Simulation summary

Task: estimate the r²SCAN result for Ba$_{3}$Ti$_{2}$SnO$_{9}$ in Cmmm (remark: doubtful: it includes the strain energy of another functional's geometry).
Answer: heat of formation -3.1 eV/atom

Task: estimate the r²SCAN result for CuGaCl$_{4}$ in P2/m (remark: doubtful: it includes the strain energy of another functional's geometry).
Answer: heat of formation -1.0 eV/atom

Q: What does LDA+SOC give for rock salt scandium phosphide (remark: without LO-TO splitting)?
A: The ω$_{max}$(Γ) is 333 cm⁻¹.

Q: What does PBEsol give for BeReN$_{2}$ in P6$_{3}$/mmc?
A: The V/N is 8 Å³/atom.

Q: What does PBE give for WTiO4 in Cmmm?
A: The D(E) averaged from about 0.2 eV below to about 0.2 eV above E$_{F}$ is 0.605 states/eV per atom.

Q: What does AM05 give for rhombohedral aluminium carbide?
A: The heat of formation is 0.0 eV/atom.
Experimentally, it has a formation enthalpy of -209 kJ/mol (298 K).

Task: estimate the Stillinger-Weber (force field) result for mercuric sulfide in P6$_{3}$mc.
Answer: V/N 25 Å³/atom
When HgS (F-43m) is measured, the volume is 25.05 Å³/atom (diffraction).

Task: estimate the LDA result for copper thiophosphate in Pm (remark: doubtful: it includes the strain energy of another functional's geometry).
Answer: total energy with respect to the Pmn21-ordered phase 100.9 meV/atom

Task: estimate the PBEsol result for AuInO2 in R-3m (on the lattice of AgInO2).
Answer: elastic Debye temperature θ$_{D}$ 265.8 K

Task: estimate the PBE result for Zr3CN in R-3.
Answer: D(E) averaged from about 0.2 eV below to about 0.2 eV above E$_{F}$ 0.729 states/eV per atom

Q: What does PBE give for In$_{2}$Ga$_{2}$AlSb$_{5}$ in R3m (biaxially strained by +0.75% in the (0001) plane)?
A: The V/N is 33 Å³/atom.

Task: estimate the r²SCAN result for AgNi$_{2}$BiO$_{4}$ in C2/m.
Answer: calculated gap between occupied and unoccupied bands at the sampled k-points (may overestimate the band gap, reported as 0 below 0.1 eV) 0.24 eV